{"formula": "pyrite-type ruthenium dioxide", "case": "neutral O monovacancy, O-rich limit, 24-atom supercell", "xc": "GGA-PBE", "remark": "doubtful: it includes the strain energy of another functional's geometry", "formation enthalpy [eV]": 3.80}
{"formula": "(010)-oriented monoclinic Cd₃ZnSe₂Te₂ surface", "sg": "Cm", "case": "t_film = 4.4 Å", "xc": "rSCAN", "EA [eV]": 3.57}
{"formula": "(010)-oriented monoclinic ordered PdGe₀.₅Si₀.₅ surface", "sg": "P2₁/m", "case": "t_film = 3.5 Å", "xc": "GGA-PBEsol", "surface energy σ [J/m²]": 1.28}
{"formula": "Ga3PAsSb", "sg": "P3m1", "case": "(11-20) surface, 8.1 Å film", "xc": "GGA-PBEsol", "ionization energy [eV]": 4.88}
{"formula": "merenskyite (palladium ditelluride)", "case": "(112̄0) surface plane, t_film = 4.0 Å", "xc": "GGA-PBEsol", "mean distance to the closest neighbouring atom [Å]": 2.564, "film thickness t from the outermost nuclear positions [Å]": 1.779, "shortest interatomic contact [Å]": 2.564}
{"formula": "trigonal cobalt(II) iodide", "sg": "P3̄m1", "xc": "rev-vdW-DF2", "lattice constant a [Å]": 3.848, "c lattice constant [Å]": 6.246, "ρ [g/cc]": 6.484, "mean distance to the closest neighbouring atom [Å]": 2.652, "average spacing between adjacent layers [Å]": 6.246, "expt.": "a = 3.96 Å, density = 5.68 g/cm³ (α)"}
{"formula": "Cd4Mg4Se3Te5", "sg": "Pm", "xc": "GGA-PBEsol", "average electron effective mass [m_0]": 0.13}
{"formula": "palladium", "case": "(111)-cut slab, approximately 11 Å thick", "xc": "GGA-PBEsol", "lattice constant a [Å]": 2.745, "mean distance to the closest neighbouring atom [Å]": 2.732, "height difference Δz between the highest and lowest atoms [Å]": 8.908}